First-principles data

Q: What does PBEsol give for Hf2Ge (I4/mcm) (+0.8% biaxial strain in the (110) plane)?
A: The theoretical energy band gap is 0.00 eV.
When unstrained Hf2Ge (I4/mcm) is measured, the band gap is 0 eV (metallic, no gap).

Q: What does DD-r2SCANH give for K2PdO2 (Immm)?
A: The theoretical energy band gap is 4.09 eV.

Q: What does PBE0 give for BiPbRb (P63mc) (+1% biaxial strain in the (11-20) plane)?
A: The theoretical energy band gap is 0.96 eV.

Task: estimate the MS-B86bl result for CrCu2SiSe4 (I-42m).
Answer: theoretical energy band gap 0.00 eV

Q: What does HSE12 give for Al2Ga3InAs2Sb4 (P1)?
A: The theoretical energy band gap is 1.23 eV.

Task: estimate the HSE06 result for AgNi2S4 (P2/m) (-0.8% biaxial strain in the (001) plane).
Answer: theoretical energy band gap 0.00 eV

Q: What does MS-B86bl give for Mn5Pt2PdNi2 (P4/mmm)?
A: The theoretical energy band gap is 0.00 eV.

Q: What does PBEsol give for ordered Zr0.5Ti3.5AuAg (I4mm) (+2.25% biaxial strain in the (001) plane, other dimensions held)?
A: The theoretical energy band gap is 0.00 eV.

Task: estimate the HSE06 result for Ni2Ca2O5 (P4/mmm) (+1.2% biaxial strain in the (110) plane) (remark: doubtful).
Answer: theoretical energy band gap 0.89 eV

Q: What does HSE06 give for Pb2HgS2Cl2 (C2/m) (+3% biaxial strain in the (001) plane)?
A: The theoretical energy band gap is 2.95 eV.

Q: What does HSE06 give for Ta4NbFe (C2/m)?
A: The theoretical energy band gap is 0.00 eV.

Task: estimate the optPBE-vdW result for Mn2As2O7 (C2/m) (spins alternating (100) planes).
Answer: theoretical energy band gap 0.79 eV

Task: estimate the PBEsol result for Na2VS2F (C2/m) (at 4 GPa).
Answer: theoretical energy band gap 0.00 eV

Task: estimate the rev-vdW-DF2 result for Zn4SnSe4Te (R3m).
Answer: theoretical energy band gap 0.00 eV

Task: estimate the mBEEF result for CoPS (Pca21).
Answer: theoretical energy band gap 1.58 eV
When CoPS (pyrite-type derivative, tetragonal) is measured, the band gap is 0.4 eV (298 K).

Q: What does PBEsol give for AlZn3La (I4mm) (-1.6% uniaxial strain along [110])?
A: The theoretical energy band gap is 0.00 eV.